{"formula": "rhombohedral Hg3Zn2SeTe4", "sg": "R3m", "case": "-0.5% biaxial strain parallel to (0001)", "xc": "DFT-PBEsol", "unit-cell parameter a [Å]": 4.397, "unit-cell edge length c [Å]": 54.60, "ρ [g/cm^3]": 7.203, "mean nearest-neighbour distance [Å]": 2.671, "d_min(Te–first shell) [Å]": 2.618, "longest center-to-vertex distance in the Te coordination polyhedron [Å]": 2.786}
{"formula": "tetragonal Hg2Cr2OF6", "sg": "I41/amd", "xc": "DFT-r2SCAN", "largest on-site spin moment [Bohr magnetons]": 3.260}
{"formula": "monoclinic ScAlO3", "sg": "Cm", "case": "-1.2% strain applied along the [001] axis", "xc": "DFT-PBEsol", "m_e* [m_0]": 0.70}
{"formula": "Ba6GaN5", "sg": "P63/mcm", "xc": "MACE-MPA-0 (machine-learned potential)", "lowest optical phonon frequency at Γ (imaginary shown as negative) [cm⁻¹]": 25.84}
{"formula": "half-Heusler ErNiSb", "sg": "F-43m", "xc": "PBE+U", "total magnetic moment per atom [μ_B/atom]": 1.00}
{"formula": "trigonal In8Se5S3", "sg": "P3m1", "xc": "PBE+D3(BJ)", "computed band gap [eV]": 0.45}
{"formula": "hexagonal Pd4InGa", "sg": "P-6m2", "xc": "MACE-MPA-0 (machine-learned potential)", "modulus of rigidity (Hill average) [GPa]": 23.47, "Young's modulus (Voigt–Reuss–Hill average) [GPa]": 66.50, "C11 [GPa]": 187.9, "C12 [GPa]": 159.3, "C13 [GPa]": 74.73, "C33 [GPa]": 212.7}
{"formula": "WReS3Se", "case": "2D sheet, uniaxially strained in-plane by +3%, normal to a shortest lattice vector", "xc": "DFT-PBE", "electronic DOS in a window of about ±0.2 eV centered on the Fermi energy [states/eV per atom]": 0.525, "energy difference ΔE with respect to the unstrained lattice [meV atom⁻¹]": 6.502, "σ_2D (uniaxial, tensile positive) [N/m]": 2.432}
{"formula": "orthorhombic InS", "sg": "Pnnm", "xc": "DFT-PBEsol", "cell volume per atom [Å³/atom]": 23.1, "experiment": "volume = 23.29 Å³/atom (diffraction)"}
{"formula": "L11 CoPt", "xc": "vdW-DF-C09", "total magnetic moment per atom [μ_B/atom]": 1.06, "experiment": "CoPt (P4/mmm): net moment = 1.2 μB/atom"}
{"formula": "Co2Ni2SiGe", "sg": "P3m1", "xc": "DFT (LDA)", "electronic DOS in a window of about ±0.2 eV centered on the Fermi energy [states/eV per atom]": 0.749, "largest on-site spin moment [Bohr magnetons]": 0.000, "spin polarisation of the electronic states near the Fermi level [%]": -8.66}
{"formula": "monoclinic InGaPSb", "sg": "Pm", "xc": "PBEsol+D3", "cell volume per atom [Å³/atom]": 26.9}